Task: estimate the r2SCAN+rVV10 result for Sc2Ni2Pb (Immm, #71).
Answer: volume per atom 17.4 Å³/atom

Task: estimate the SevenNet-l3i5 (machine-learned potential) result for L12 VIr3 (+3% uniaxial strain parallel to [001]).
Answer: lowest zone-center optical phonon frequency (negative if imaginary) 62.45 1/cm

Q: What does HSE06 hybrid DFT give for Cu2Ge3O8 (C2/m, #12) (remark: not the ground state)?
A: The highest Γ-point phonon frequency of the simulation cell is 751.2 1/cm.

Experimentally, unstrained NiTi (P21/m) has a volume of 13.68 Å³/atom (diffraction).
Q: What does PET-OMAD-S (machine-learned potential) give for NiTi (P2_1/m, #11) (+1% uniaxial strain parallel to [100])?
A: The volume per atom is 13.3 Å³/atom.

Task: estimate the PBEsol+DMFT result for Na3NbSe4 (I-43m, #217).
Answer: highest long-lived on-site d-electron moment in the paramagnetic (PM) phase 0.024 μB and largest instantaneous d-shell magnetic moment 1.665 μB

As measured, CdVO3 (Pnma) has a volume of 13.39 Å³/atom (diffraction).
Q: What does DFT-LDA give for CdVO3 (Cmcm, #63)?
A: The volume per atom is 15.7 Å³/atom.

Task: estimate the rVV10 result for W2P3 (P6_3/mmc, #194) (remark: without LO-TO splitting).
Answer: highest optical phonon frequency at Γ 378 1/cm

Q: What does WC give for VCr3B2 (Fmm2, #42) (-0.8% uniaxial strain parallel to [001])?
A: The electronic density of states near the Fermi level (within about 0.2 eV) is 0.830 states/eV per atom.

Task: estimate the DFT-LDA result for XeF2 (xenon difluoride) (I4/mmm, #139).
Answer: volume per atom 18.3 Å³/atom

Q: What does PET-OMat-S (machine-learned potential) give for V3Fe (Pm-3n, #223) (biaxial ε∥ = -0.75%, (001) plane)?
A: The volume per atom is 12.4 Å³/atom.

Task: estimate the HSE06 hybrid DFT result for Ga2Hf2O7 (C2/m, #12).
Answer: volume per atom 12.5 Å³/atom

Task: estimate the r2SCAN meta-GGA result for Mg2Zn5Se2Te5 (R3m, #160).
Answer: formation energy per atom -0.78 eV per atom

Task: estimate the HSE06+D3(BJ) result for AlBiSe (P2_1/m, #11).
Answer: formation energy per atom -0.47 eV per atom

Task: estimate the MS-PBEl result for Ti2CoAl3 (R-3m, #166) (external pressure of 2 GPa).
Answer: electronic density of states near the Fermi level (within about 0.2 eV) 0.863 states/eV per atom

Task: estimate the r2SCAN meta-GGA result for In4NP2As (R3m, #160) (external pressure of 2 GPa).
Answer: relative change in volume ΔV/V0 -2.597 %

Q: What does DFT (PBEsol) give for NaAgIn2S2Te2 (C2, #5)?
A: The volume per atom is 29.0 Å³/atom.